First-principles data

| formula | space group | system | theory | remark | result | lab value |
|---|---|---|---|---|---|---|
| VW3Ge2Si6 | C2/m | - | DFT-r2SCAN | - | DOS within ~0.4 eV of EF 0.244 states/eV per atom | - |
| orthorhombic Hf2CN | Pmmn | (010) face, film thickness 6.9 Å | DFT-PBE | - | surface energy γ 1.64 J/m2 | - |
| Ga2PAs | - | (100) film, about 8 Å thick ({11-20} on the underlying hexagonal axes), with Sb for the outermost As | HSE06@PBE | - | computed band gap Eg 2.00 eV | - |
| monoclinic SnGeS2Se2 | C2/m | two-dimensional (2D) nanosheet, 2 layers thick | rev-vdW-DF2 | - | IP 5.99 eV | - |
| Cu3In2AlO6 | C2/m | (100) surface, 15.2 Å film | DFT-PBEsol | - | computed band gap Eg 0.43 eV | - |
| AuZn | P63/mmc | (11-20) surface, 8.1 Å film | PW91 | - | DOS within ~0.2 eV of EF 0.262 states/eV per atom | - |
| orthorhombic Ta-W-Mo compound TaWMo | Fmm2 | - | DFT-PBEsol | - | volume per atom 16.2 Å³/atom | - |
| 4H-Ag | P63/mmc | (0001) surface, 11.8 Å film | DFT-PBE | - | DOS within ~0.2 eV of EF 0.284 states/eV per atom | - |
| Ba2ZnO3 | C2/c | - | DFT-PBEsol | - | unit cell dimension a 5.826 Å; cell parameter along the b axis 11.38 Å; cell parameter along the c axis 12.56 Å | a = 5.833, b = 11.376, c = 12.585 Å (cell quoted from Z. Anorg. Allg. Chem. 612, on the paper's own axes) |
| monoclinic GeSi2N4 | P21/m | - | GFN1-xTB (tight binding) | - | volume per atom 11.8 Å³/atom | - |
| cubic KNaTaNbO6 | F-43m | tungsten incorporated on the niobium sublattice, sublattice concentration 1/4 | DFT-PBE | doubtful: it includes the strain energy of another functional's geometry | energy of substitution 1.90 eV | - |
| hexagonal potassium zinc phosphide (KZnP) | P63/mmc | neutral zinc self-interstitial, -1% biaxial (0001) strain, 24-atom supercell, elemental reference states | PW91 | doubtful: it includes the strain energy of another functional's geometry | defect formation enthalpy ΔHf 2.21 eV | - |
| tetragonal strontium iron arsenide (SrFe2As2) | I4/mmm | (101) face, film thickness 7.5 Å | DFT-PBE | doubtful | surface energy γ 1.16 J/m2 | - |
| triclinic Y2Sc6AlInN10 | P1 | - | DFT (LDA) | - | density ρ 5.285 g/cc; mean distance to the closest neighbouring atom 2.163 Å; unit cell dimension a 5.481 Å; cell parameter along the b axis 6.370 Å; cell parameter along the c axis 7.199 Å; In–neighbour distance averaged over the 6 closest atoms 2.306 Å | - |
| Ga2Al3 | Immm | (010) surface, 4.1 Å film | rSCAN | doubtful: it includes the strain energy of another functional's geometry | surface energy γ 0.83 J/m2 | - |
| orthorhombic CrB | - | (001) face, film thickness 21.7 Å | DFT-PBEsol | - | mean distance to the closest neighbouring atom 1.945 Å; height difference between the highest and lowest nuclei in the film 20.26 Å; shortest interatomic distance d_min 1.740 Å | - |
| cubic zinc oxide (ZnO) | F-43m | (110) face, film thickness 6.5 Å | DFT-PBE | - | IP 6.00 eV | ZnO (P63mc): ionisation energy = 7.92 eV |
| orthorhombic HfTiGe2Si2 | F222 | (110) face, film thickness 8.7 Å | DFT (LDA) | - | computed band gap Eg 0.00 eV | - |
| hexagonal tungsten vanadium sulfide (WVS4) | P-6m2 | tantalum incorporated on the tungsten sublattice, sublattice concentration 1/4 | DFT-HSE06 | - | net magnetic moment of the simulation cell (spin only) 3.941 μB; maximum atom-resolved spin moment 1.006 μB | - |
| tetragonal Pb3SnSeTe3 | P4/mmm | (110) face, film thickness 12.9 Å | DFT-PBE | - | IP 4.29 eV | - |
| Mg-Ag compound Mg2Ag | - | (001) thin film, ~10 Å thick | DFT-PBEsol | - | E_vac − EF 3.43 eV | - |
| orthorhombic iron cobalt nickel boride (Fe2CoNi3B6) | Amm2 | - | DFT-PBEsol | - | unit cell dimension a 2.997 Å; cell parameter along the b axis 8.541 Å; cell parameter along the c axis 7.263 Å | - |
| monoclinic Sb4SeSTe4 | Pm | - | DFT (LDA) | - | volume per atom 28.9 Å³/atom | - |
| Li2AuCd | Fm-3m | neutral Cd vacancy, 32-atom cell | DFT-PBEsol | - | DOS within ~0.4 eV of EF 0.303 states/eV per atom | - |